Simulation summary

Task: estimate the r2SCAN+rVV10 result for silver cadmium indium selenide (AgCd2InSe4) in I-42m.
Answer: bulk elastic modulus 54 GPa

Q: What does r²SCAN give for thortveitite-type cadmium pyrovanadate?
A: The bulk elastic modulus is 95 GPa.

Q: What does r2SCAN+rVV10 give for SeOF2 (selenium oxydifluoride) in Pca21?
A: The bulk elastic modulus is 16 GPa.

Task: estimate the r²SCAN result for intermetallic Fe5Ir in Cmmm.
Answer: bulk elastic modulus 202 GPa

Task: estimate the r2SCAN+U result for barium cerium manganese oxide (Ba2CeMnO5) in Pnma.
Answer: bulk elastic modulus 98 GPa

Q: What does r2SCAN+rVV10 give for La2C2F in C2/m?
A: The bulk elastic modulus is 70 GPa.

Q: What does r²SCAN give for magnesium nickel oxide (MgNi2O4) in I41/amd?
A: The bulk elastic modulus is 176 GPa.

Q: What does r2SCAN+U give for CaLaNiMoO6 in Pc?
A: The bulk elastic modulus is 162 GPa.

Q: What does r²SCAN give for copper aluminum tin sulfide (CuAlSnS4) in Imma?
A: The bulk elastic modulus is 87 GPa.

Task: estimate the r²SCAN result for calcium iridium germanide (Ca2IrGe2) in C2/m.
Answer: bulk elastic modulus 72 GPa

Task: estimate the GGA-PBEsol result for intermetallic Hf3RuRh4 in Pbam.
Answer: bulk elastic modulus 217 GPa

Q: What does r2SCAN+U give for Mn2Fe3W(PO4)6 in R3?
A: The bulk elastic modulus is 139 GPa.

Q: What does r2SCAN+U give for aluminum molybdenum fluoride (Al2MoF9) in P-3m1?
A: The bulk elastic modulus is 122 GPa.

Task: estimate the r²SCAN result for orthorhombic distrontium silicide.
Answer: bulk elastic modulus 31 GPa

Task: estimate the r²SCAN result for intermetallic Ti3Rh2In3 in P-62m.
Answer: bulk elastic modulus 136 GPa

Q: What does r²SCAN give for scandium titanium nitride (Sc3TiN4) in Cmmm?
A: The bulk elastic modulus is 234 GPa.

Q: What does r²SCAN give for calcium zinc silicide (CaZnSi) in P63/mmc?
A: The bulk elastic modulus is 60 GPa.

Task: estimate the r²SCAN result for BaAl2O(BO3)2 in R32.
Answer: bulk elastic modulus 96 GPa

Q: What does r²SCAN give for zirconium aluminum nitride (Zr3Al2N) in P4132?
A: The bulk elastic modulus is 149 GPa.

Task: estimate the r²SCAN result for intermetallic SrIr2Al3 in Cmcm.
Answer: bulk elastic modulus 111 GPa

Task: estimate the r²SCAN result for ZnAlAsSe in Pmm2.
Answer: bulk elastic modulus 68 GPa

Q: What does r²SCAN give for NdNiAl4 in Cmcm?
A: The bulk elastic modulus is 94 GPa.

When HgGa2Se4 (I-4) is measured, the bulk modulus is 39 GPa (powder, high-pressure XRD to 13.2 GPa in methanol-ethanol).
Task: estimate the r²SCAN result for defect chalcopyrite mercury gallium selenide in I-4.
Answer: bulk elastic modulus 38 GPa

Task: estimate the r²SCAN result for Ge2Te3 in P-31m.
Answer: bulk elastic modulus 23 GPa